Computed values

| formula | space group | system | experiment | method | remark | result |
|---|---|---|---|---|---|---|
| CoCu | P-6m2 | uniaxially strained by +1.6% along [11-20], zero transverse strain | - | MEAM (force field) | - | strain energy Es 2.575 meV/atom; applied uniaxial stress (σ > 0 for tension) 4.349 GPa |
| NiCu | C2/m | +2.4% uniaxial deformation along [010] | - | DFT (r2SCAN) | - | calculated band gap 0.00 eV |
| K2ClBr | P4/mmm | - | - | DFT (LDA) | - | heat of formation -2.09 eV per atom |
| AlB7N8 | Cmm2 | uniaxially strained by -1.5% along [100], zero transverse strain | - | PBE+D3(BJ) | - | mean nearest-neighbour (NN) spacing 1.460 Å; d_min(Al–first shell) 1.675 Å; largest Al–ligand distance in the first coordination shell 1.691 Å |
| Si5C | I-4m2 | +2% uniaxial strain along [001] | - | DFT (r2SCAN) | - | a-axis lattice constant 3.562 Å; cell parameter along the c axis 15.73 Å; crystal density 2.536 g/cm³; mean nearest-neighbour (NN) spacing 2.174 Å; d_min(C–first shell) 2.053 Å; largest C–ligand distance in the first coordination shell 2.053 Å |
| AlGa2P3 | I-4m2 | (001) in-plane biaxial strain of +1% | - | GFN1-xTB (tight binding) | - | mean atomic volume 22.3 Å3/atom |
| CsCdI2Br | Pmmm | +2.4% uniaxial deformation along [010] | - | PBEsol+D3 | - | strain energy Es 2.773 meV/atom; applied uniaxial stress (σ > 0 for tension) 0.983 GPa |
| TiS2 (titanium disulphide) | P6_3/mmc | -1% uniaxial deformation along [0001] | - | GFN1-xTB (tight binding) | doubtful: it relaxed to a cell whose proportions differ from the given one's by over 8% | strain energy Es 0.486 meV/atom; applied uniaxial stress (σ > 0 for tension) -0.923 GPa |
| R-niobia | - | +2% uniaxial deformation along [100] | unstrained Nb2O5 (C2/m): volume 14.64 Å³/atom (diffraction) | PET-OMat-S (machine-learned potential) | - | mean atomic volume 14.8 Å3/atom |
| HMnO2 | P2_1/c | uniaxially strained by +3% along [100], zero transverse strain | - | DFT (LDA) | - | density of electronic states g(E) within roughly 0.4 eV on either side of the Fermi level 0.443 states/eV per atom; degree of spin polarisation around EF -86.95 %; largest on-site spin moment 1.876 μ_B; strain energy Es 6.882 meV/atom; applied uniaxial stress (σ > 0 for tension) 11.20 GPa |
| CdNiO2 | R-3m | - | - | LDA (VWN)+U | doubtful | directionally averaged hole effective mass (harmonic mean) 1.015 mₑ |
| Hf3Si3N8 | R3 | - | - | HSE06@PBE | - | calculated lowest direct bandgap 4.022 eV |
| AlB7P8 | P-6m2 | - | - | PBE+D3(BJ) | - | heat of formation 0.30 eV per atom |
| ScCa2TaO6 | Pmm2 | - | - | DFT (PBE) | - | mean atomic volume 13.5 Å3/atom |
| Ge3Si3N8 | R3 | - | - | DFT (r2SCAN) | - | calculated band gap 3.67 eV |
| Li2TaVO6 | R3 | - | - | MACE-MPA-0 (machine-learned potential) | - | mean atomic volume 10.4 Å3/atom |
| Ga2Al2N3As | Pm | - | - | PET-MAD-S 1.6 (machine-learned potential) | - | mean atomic volume 13.2 Å3/atom |
| YAl2Si2 | P-3m1 | - | - | DFT (r2SCAN) | - | N(EF) 0.307 states/eV per atom |
| Co2CO | P-6m2 | - | - | DFT (PBE) | - | heat of formation -0.06 eV per atom |
| TiWSi4 | Amm2 | -2.4% uniaxial deformation along [001] | - | MACE-MPA-0 (machine-learned potential) | doubtful: it relaxed to a cell whose proportions differ from the given one's by over 8% | mean atomic volume 13.6 Å3/atom |
| KScO2 | R-3m | - | - | DFT (PBEsol) | - | calculated lowest direct bandgap 4.073 eV |
| LaYNb2O8 | C2 | +1.12% shear deformation between [001] and [010] | - | HSE06@PBE | - | calculated lowest direct bandgap 5.765 eV |
| ordered Sn0.5Si0.5O2 | P2_1 | - | - | MACE-MPA-0 (machine-learned potential) | - | heat of formation -2.23 eV per atom |
| LaNbO4 (lanthanum orthoniobate) | Cmmm | - | LaNbO4 (C2/c): volume 13.85 Å³/atom (diffraction) | MACE-MPA-0 (machine-learned potential) | - | mean atomic volume 15.2 Å3/atom |
| W4CrN5 | I4/m | pressurized to 3 GPa | - | DFT (r2SCAN) | - | total magnetic moment per atom 0.32 μB per atom |
| CoPt | Pm-3m | - | CoPt (P4/mmm): ordered moment 1.7 μB (for Co, on a powder) | RPBE | - | density of electronic states g(E) within roughly 0.2 eV on either side of the Fermi level 1.623 states/eV per atom; mean Fermi velocity ⟨vF⟩ 2.456 10⁵ m/s; degree of spin polarisation around EF -87.95 %; largest on-site spin moment 2.009 μ_B |
| Y3InN4 | R-3m | at 20 GPa | - | DFT (PBEsol) | - | calculated band gap 0.75 eV |
| CdAl4O7 | C2/c | +2.4% uniaxial strain along [100] | - | rSCAN | - | electron band mass 0.42 mₑ |
| K2NiF6 | Fm-3m | - | - | DFT (PBEsol) | - | mean atomic volume 14.3 Å3/atom |
| WMo2N3 | C2/m | - | - | DFT (PBE) | - | mean atomic volume 10.1 Å3/atom |
| In2GaAl3N6 | Cm | - | - | DFT (PBEsol) | - | a-axis lattice constant 11.92 Å; b-axis length 3.249 Å; cell parameter along the c axis 7.801 Å; crystal density 5.281 g/cm³; mean nearest-neighbour (NN) spacing 1.940 Å; conventional unit-cell parameter β 104.9 ° |
| cubic barium titanium oxide | Pm-3m | - | density 6.02 g/cm³ (cubic), a = 4.007 Å (diffraction) | DFT (PBEsol) | - | crystal density 6.132 g/cm³; mean nearest-neighbour (NN) spacing 2.156 Å; a-axis lattice constant 3.982 Å; average of the 12 shortest interatomic distances from the Ba site 2.816 Å |